{"compound": "BaCu3O4", "space_group": "Cmmm", "system": "As_Cu center (site 2 of 2), 1 in 12", "method": "DFT (PBEsol)", "remark": "doubtful", "substitution energy E_sub [eV]": -1.03}
{"compound": "AuCu2Zn", "system": "thin (110)-oriented layer, about 9 Å thick ({101} on the underlying tetragonal axes), with Ag for the outermost Au", "method": "HSEsol", "remark": "doubtful", "DOS near E_F (about ±0.2 eV) [states/eV per atom]": 0.244}
{"compound": "YSeO3F", "space_group": "P21/c", "method": "HSE06 hybrid DFT", "minimum distance between any two atoms [Å]": 1.674}
{"compound": "La8Rh5Ag", "space_group": "I-4", "system": "Zr_La center (next to 1 Ag and 2 Rh), 1 in 16", "method": "HSE06 hybrid DFT", "DOS near E_F (about ±0.4 eV) [states/eV per atom]": 0.559}
{"compound": "Nb3Ga2C", "space_group": "P4132", "method": "rev-vdW-DF2", "remark": "doubtful: it includes the strain energy of another functional's geometry", "formation energy per atom [eV per atom]": -0.46}
{"compound": "YCu4Ga6", "space_group": "P-6m2", "method": "DFT (PBEsol)", "DOS near E_F (about ±0.4 eV) [states/eV per atom]": 0.320}
{"compound": "(010)-oriented MgCd5Te6 surface", "space_group": "Cm", "system": "6.9 Å film", "method": "DFT (PBEsol)", "surface formation energy [J m⁻²]": 0.29}
{"compound": "rhombohedral perovskite KNbO3", "system": "Bi_Nb center, 1 in 7", "method": "r²SCANh", "computed widest DOS gap near the Fermi level E_F [eV]": 3.022, "computed energy separation between the highest filled and lowest empty states [eV]": 3.022}
{"compound": "NaSr4B3N6", "space_group": "Im-3m", "system": "neutral B_N center, 28-atom cell, from the pure elements", "method": "HSE06 hybrid DFT", "remark": "doubtful: it includes the strain energy of another functional's geometry", "defect formation energy [eV]": 5.41}
{"compound": "Hf2TaGe6", "space_group": "C222", "system": "neutral V_Hf center, 36-atom cell", "method": "HSE06 hybrid DFT", "DOS near E_F (about ±0.4 eV) [states/eV per atom]": 0.271}
{"compound": "ordered Ga0.8Al0.2P0.6Sb0.4", "space_group": "Cm", "system": "neutral V_P center (next to 1 Al and 3 Ga), 30-atom cell, from the pure elements", "method": "DFT-LDA", "remark": "doubtful: it includes the strain energy of another functional's geometry", "defect formation energy [eV]": 3.38}
{"compound": "alpha-MgAgSb", "system": "Ge_Sb center, 1 in 8", "method": "DFT (PBEsol)", "DOS near E_F (about ±0.4 eV) [states/eV per atom]": 0.204}
{"compound": "HfZr2O", "space_group": "Pnna", "system": "neutral V_Hf center, 32-atom cell, from the pure elements", "method": "r2SCAN meta-GGA", "defect formation energy [eV]": 2.96}
{"compound": "Pb3S2Se", "space_group": "C2/c", "system": "I substituting for Se, 1 in 6", "method": "SevenNet-l3i5 (machine-learned potential)", "substitution energy E_sub [eV]": 0.18}
{"compound": "Mg4ZnCdO6", "space_group": "Pm", "method": "SevenNet-l3i5+D3(BJ) (machine-learned potential)", "K_0 [GPa]": 159}
{"compound": "SrAl", "space_group": "R-3m", "system": "(11-20) surface, 6.7 Å film", "method": "DFT-LDA", "remark": "doubtful: it includes the strain energy of another functional's geometry", "surface formation energy [J m⁻²]": 0.71}
{"compound": "LaPdCuSn2", "space_group": "P21/m", "system": "(010) surface, 13.4 Å film", "method": "MGGAC", "DOS near E_F (about ±0.2 eV) [states/eV per atom]": 0.528}
{"compound": "Ti7Ni3", "space_group": "P63mc", "method": "r2SCAN meta-GGA", "unit-cell parameter a [Å]": 7.876, "c-axis length [Å]": 5.648, "density [g/cm3]": 5.595, "mean nearest-neighbour distance [Å]": 2.459, "minimum distance between any two atoms [Å]": 2.402, "lab value": "Ti7Ni3 (amorphous): density = 5.54 g/cm³"}
{"compound": "Ti4Mo", "space_group": "P21/m", "system": "(100) surface, 8.9 Å film", "method": "r²SCAN+SOC", "DOS near E_F (about ±0.2 eV) [states/eV per atom]": 1.357}
{"compound": "ordered Ir2Si0.25Ge0.75", "space_group": "Pm", "method": "HSEsol+SOC", "DOS near E_F (about ±0.4 eV) [states/eV per atom]": 0.380}
{"compound": "(11-20)-oriented ordered In0.25Al0.75Sb surface", "space_group": "R3m", "system": "4.4 Å film", "method": "DFT-LDA", "VBM depth below vacuum [eV]": 5.13}
{"compound": "La6YS8", "space_group": "I4/mmm", "method": "HSEsol", "DOS near E_F (about ±0.4 eV) [states/eV per atom]": 0.362}
{"compound": "ordered CaPdAs0.5P0.5", "space_group": "Cm", "method": "RPA@r²SCAN", "CaPdAs–CaPdP mixing energy (P-6m2 endmembers as reference) [meV atom⁻¹]": 4.542}
{"compound": "MnFeCu4Ga6", "space_group": "I4/mmm", "method": "DFT (PBEsol)", "average volume per atom [Å3/atom]": 12.7}
{"compound": "Zr4Os", "space_group": "P-1", "method": "PET-OMAD-S (machine-learned potential)", "average volume per atom [Å3/atom]": 20.1}
{"compound": "Li2AcBS4", "space_group": "I-42m", "system": "Sr substituting for Ac, 1 in 4", "method": "r2SCAN meta-GGA", "unit-cell parameter a [Å]": 6.358, "c-axis length [Å]": 7.486, "doped-site bond distance d_avg, averaged over the 8 nearest neighbours [Å]": 3.108, "relative variation of the volume per atom [%]": -0.363}
{"compound": "Zr2PdNiCu2Ga2", "space_group": "P-4m2", "system": "neutral V_Ni center, 32-atom cell", "method": "DFT (PBEsol)", "DOS near E_F (about ±0.4 eV) [states/eV per atom]": 0.453}
{"compound": "Ge8S3Se4Te", "space_group": "Cm", "system": "neutral S vacancy (site 1 of 3), 48-atom cell, from the pure elements", "method": "HSE06 hybrid DFT", "remark": "doubtful: it includes the strain energy of another functional's geometry", "defect formation energy [eV]": 2.23}
{"compound": "Mg6In2Ga", "space_group": "P-62m", "system": "neutral Mg vacancy (13-fold site), 27-atom cell", "method": "optPBE-vdW", "DOS near E_F (about ±0.4 eV) [states/eV per atom]": 0.344}
{"compound": "In12Ga3SiN14", "space_group": "I-4", "method": "SCAN0", "largest local magnetic moment (spin contribution) [Bohr magnetons]": 0.178}
{"compound": "K2NiF4-type Sr2TiO4", "system": "Sn_Ti center, 1 in 5", "method": "GW (G0W0@r²SCAN)", "computed widest DOS gap near the Fermi level E_F [eV]": 4.479, "computed energy separation between the highest filled and lowest empty states [eV]": 4.479, "lab value": "undoped Sr2TiO4 (Ruddlesden-Popper n=1 layered perovskite, tetragonal, I4/mmm): band gap = 3.33 eV (powder, UV-Vis diffuse reflectance)"}
{"compound": "(100)-oriented BaIrGe surface", "space_group": "P4/nmm", "system": "4.2 Å film", "method": "DFT (PBEsol)", "remark": "doubtful", "work function φ [eV]": 2.77}